DFT results

| Compound | Symmetry | System | Functional | Result | expt. |
|---|---|---|---|---|---|
| Au5Zn | R32, no. 155 | (01-12) facet | r2SCAN | surface energy 0.90 J/m2 | - |
| Ba2(SO4)2·H2O | P3_1, no. 144 | - | HSEsol | formation energy -2.15 eV/atom | - |
| NaInS2 | R-3m, no. 166 | - | r2SCAN | binding energy of a hydrogen-like donor 44.7 meV; orbital radius of a hydrogen-like donor 12.2 Å; static permittivity that screens a point charge 13.3 | - |
| AcO | Fm-3m, no. 225 | - | r2SCAN | formation energy -2.79 eV/atom | - |
| KAcMnWO6 | R3, no. 146 | - | r2SCAN | magnetic moment 0.00 μB/atom | - |
| V5W3O20 | P1, no. 1 | - | r²SCAN+U | bulk modulus 121 GPa | - |
| TaIr3Pd2 | P-3m1, no. 164 | - | r2SCAN | density 18.07 g/cm³; energy above competing phases 54 meV/atom; cohesive energy 6.70 eV/atom; states at Fermi level 0.81 per eV per atom | - |
| ThCo3 | P63/mmc | - | r2SCAN | formation energy 0.15 eV/atom | - |
| Mg4InO4N | I4/m, no. 87 | - | HSE06 | volume 10.1 Å³/atom | - |
| BaNb2O6 | P-3 | - | HSE06 | volume 15.6 Å³/atom | BaNb2O6 (P21/c): volume 13.86 Å³/atom (diffraction) |
| Bi2Si4O11 | P4_2/m, no. 84 | - | HSE06 | magnetic moment 0.00 μB/atom | - |
| V4MoC4 | P2_1/c, no. 14 | - | r2SCAN | shear modulus 172 GPa; Young's modulus 417 GPa | - |